Cu2O (Pn-3m) was studied in hybrid DFT (HSE06), where its theoretical band gap equals 2.10 eV. Experimentally, it has a band gap of 2.2 eV (0 K).

InAlP2 (P-4m2) was studied in GW (G₀W₀@PBEsol), where its theoretical band gap equals 2.15 eV. When Al0.5In0.5P (alloy, F-43m) is measured, the smallest direct gap is 2.69 eV (film, 5 K).

Within DFT-LDA, B20 PtAl (P2_13) (P = 7.5 GPa) is found to have a theoretical band gap of 0.00 eV. Experimentally, PtAl (P213) at ambient pressure has a band gap of 0 eV (a metal, no gap).

Within HSE06@PBE, rock salt NaF (Fm-3m) is found to have a theoretical band gap of 8.51 eV. Measurements on it find a band gap of 11.5 eV.

zinc blende CdS (F-43m) (+2.25% equibiaxial strain in (110), other strain components zero) was studied in HSE06@PBE, where its theoretical band gap equals 1.87 eV. As measured, unstrained CdS (zincblende, F-43m) has a band gap of 2.4 eV (300 K, direct).

Zr3TiN4 (Pm-3m) was studied in DFT-LDA, where its theoretical band gap equals 0.00 eV.

Within DFT (PBE), Zr2N2S (P-3m1) is found to have a theoretical band gap of 0.60 eV. In experiments on Zr2N2S (P63/mmc), the optical gap is 2.9 eV (film, nanostructure, 99 nm, ellipsometry).

beta-Li3N was studied in DFT (PBEsol), where its theoretical band gap equals 1.20 eV. When Li3N (P6/mmm) is measured, the band gap is 2.2 eV (300 K).

Within DFT-LDA, Ba (Fm-3m) is found to have a theoretical band gap of 0.00 eV. Experiment gives Ba (Im-3m) a band gap of 0 eV (a metal, no gap).

HgPb3F8 (Pm-3m) was studied in LDA (VWN), where its theoretical band gap equals 2.95 eV.

CuAl (R-3m) was studied in DFT (PBEsol), where its theoretical band gap equals 0.00 eV. Measurements on CuAl (C2/m) find a band gap of 0 eV (metallic, no gap).

Within HSE06@PBE, GaBPSb (P3m1) (uniaxial strain ε = -1.5% along [0001]) is found to have a theoretical band gap of 1.21 eV.

Within DFT (PBE), PbTiS3 (P4mm) is found to have a theoretical band gap of 0.21 eV.

Within GW (G₀W₀@PBE), tetragonal rutile SnO2 (relaxed from the rutile structure) is found to have a theoretical band gap of 2.22 eV. Experimentally, it has a band gap of 3.6 eV (tetragonal).

ZnTe (F-43m) (+0.5% biaxial strain in the (001) plane) was studied in WC, where its theoretical band gap equals 1.16 eV. In the lab, unstrained ZnTe (F-43m) shows a band gap of 2.28 eV (298 K).

NbRuSb (F-43m) (fixed NbFeSb cell) was studied in B3LYP, where its theoretical band gap equals 1.26 eV.